DFT results

CuCNS (space group P63mc), I substituting for S, 1 in 8; DD-RSH-CAM (remark: doubtful); calculated largest gap near EF: 2.522 eV [experiment: undoped CuCNS (P63mc): band gap = 3.6 eV]
ordered InP0.75As0.25 (space group I212121, No. 24), point defect Ge_{As}, 1 in every 4 substituted; r2SCAN meta-GGA; substitutional energy: 1.59 eV
ZrNbTe4 (space group C2/m, No. 12), freestanding sheet, 2-layer slab; v2-sregTM; D(E) averaged from about 0.2 eV below to about 0.2 eV above EF: 0.581 states/eV per atom
Hf5TiCo4Li6 (space group Amm2, No. 38); r2SCAN meta-GGA; D(E) averaged from about 0.4 eV below to about 0.4 eV above EF: 0.690 states/eV per atom; energy of mixing ΔE_mix (reference states: Hf3Co2Li3 and Ti3Co2Li3, both in space group P-62m): 6.294 meV/atom
V4GaS8 (space group F-43m), (001) surface, 4.8 Å film; r2SCAN+rVV10; largest atomic spin magnetic moment: 1.287 Bohr magnetons
HfTi5N5 (space group C2/m, No. 12), point defect Nb_{Hf}, 1 in every 4 substituted; HSE06 hybrid DFT (remark: doubtful: it includes the strain energy of another functional's geometry); substitutional energy: 1.11 eV
Sr2SnO4 (space group P42/ncm, No. 138), point defect Ir_{Sn}, 1 in every 4 substituted; DFT-LDA (remark: doubtful: it includes the strain energy of another functional's geometry); substitutional energy: 2.95 eV
(010)-oriented CaMg2S3 surface (space group Immm, No. 71), t_film = 13.5 Å; DFT (PBEsol); E_vac − E_VBM: 5.21 eV
(100)-oriented ordered Cd0.5Hg0.5S surface (space group P-4m2, No. 115), t_film = 14.5 Å; DFT-LDA; EA: 5.12 eV
In4BiSb3S8 (space group R-3m, No. 166); AM05 (remark: doubtful: it includes the strain energy of another functional's geometry); heat of formation: -0.35 eV per atom
Mg4ScZn5 (space group P4/mmm), (110) surface, 6.9 Å film; DFT (PBEsol); calculated band gap Eg: 0.00 eV
Ti2SiMoC4 (space group P3m1, No. 156), point defect Sb_{Si} (site 1 of 2), 1 in every 6 substituted; r2SCAN+rVV10; D(E) averaged from about 0.4 eV below to about 0.4 eV above EF: 0.382 states/eV per atom
YCu3Ga2 (space group Cmmm, No. 65), neutral point defect V_{Y}, 36-atom supercell; HSE06 hybrid DFT; D(E) averaged from about 0.4 eV below to about 0.4 eV above EF: 0.318 states/eV per atom
(100)-oriented SrAg2SbAs surface (space group P4/nmm, No. 129), t_film = 11.5 Å; DFT-LDA; work function Φ: 4.41 eV
VN (space group I41md), (110) surface, 6.6 Å film; HSE06 hybrid DFT (remark: doubtful: it includes the strain energy of another functional's geometry); specific surface energy: 3.35 J/m^2
V5PtC2 (space group Immm, No. 71); r2SCAN meta-GGA; heat of formation: -0.53 eV per atom
Mg2Cd3S4Se (space group Imm2, No. 44); r2SCAN meta-GGA; calculated largest gap near EF: 2.139 eV; calculated highest occupied to lowest unoccupied eigenvalue gap: 2.139 eV
Fe2PtNi4 (space group Cm), (010) surface, 6.4 Å film; HSE06 hybrid DFT; calculated band gap Eg: 0.00 eV
HfRh6SiP3 (space group P-6), C substituting for P, 16.7% C; HSE06 hybrid DFT; D(E) averaged from about 0.4 eV below to about 0.4 eV above EF: 0.310 states/eV per atom
Cr2InCl6 (space group P-31m, No. 162); DFT (PBEsol); cell volume per atom: 25.4 A^3/atom
TiRhP (space group P31m, No. 157); r2SCAN meta-GGA; D(E) averaged from about 0.4 eV below to about 0.4 eV above EF: 0.612 states/eV per atom
MoPd2 (space group I4/mmm, No. 139), point defect In_{Pd}, 1 in every 18 substituted; DFT (PBEsol); substitutional energy: 0.03 eV
(110)-oriented Ta3W5 surface (space group P4/mmm, No. 123), t_film = 4.5 Å; EAM (force field); specific surface energy: 2.26 J/m^2
CaAlAsO (space group P63mc), neutral Al interstitial, 32-atom cell; r2SCAN meta-GGA; largest host-atom relaxation distance: 0.540 angstrom